DFT results

According to vdW-DF3-opt2, ordered Mg₀.₅Zn₀.₅S in P4̄m2, No. 115 has a lowest q = 0 optical phonon frequency ν_opt (minus sign if imaginary) of 102.2 cm-1. According to r2SCAN, CuGeSiP₃ in Cc, No. 9 has an electron band mass of 0.30 m0. According to PBEsol, Mg3Cd2HgSe6 in P3m1 has a theoretical direct gap Eg,dir of 0.643 eV. According to PBEsol, CaAuSb in P6₃mc, No. 186 ((101̄0) plane strained biaxially by +0.8%) has an atomic volume of 23.9 Å³ per atom. In the lab, unstrained CaAuSb (P63/mmc) shows a volume of 23.85 Å³/atom (diffraction). At the LDA level, NaLaZr2O6 in Pmn21 (remark: doubtful: it includes the strain energy of another functional's geometry) shows a formation enthalpy of -3.57 eV atom⁻¹. According to HSE06, Ge₄SPoTe₂ in Fmm2, No. 42 has an atomic volume of 26.9 Å³ per atom. At the HSE06 level, ordered Mg₀.₄Zn₀.₆S₀.₄Se₀.₆ in Imm2, No. 44 ((010) plane strained biaxially by -1%) shows an electron band mass of 0.19 m0. At the PET-OMAD-S (machine-learned potential) level, YTi₃N₄ in P6₃/mmc, No. 194 (at the lattice parameters of YHf₃N₄) shows a C44 of 87.54 GPa, a VRH Poisson's ratio of 0.200, an aggregate compressional wave velocity VP of 7.198 km s⁻¹, a transverse acoustic velocity vT in polycrystalline form of 4.407 km s⁻¹ and a θD from elastic constants of 633.4 K. At the HSE06 level, ordered Hg₀.₄Mg₀.₆S₀.₈Se₀.₂ in R3m, No. 160 (+4.5% shear deformation between [112̄0] and [0001]) shows a theoretical bandgap of 1.50 eV. According to PBEsol, SrCuCrS₃ in P2₁/m, No. 11 (parallel magnetic moments) has a cell length a of 7.322 Å, a b lattice parameter of 3.704 Å, a lattice constant c of 8.439 Å, a crystal density of 4.550 g/cm3 and an average nearest-neighbor distance of 2.419 Å. According to PBEsol, WRuCu in I4mm, No. 107 has an atomic volume of 13.6 Å³ per atom. At the HSE06 level, Al₄TaC₅ in I4/m, No. 87 (remark: doubtful: it includes the strain energy of another functional's geometry) shows a formation enthalpy of 0.28 eV atom⁻¹.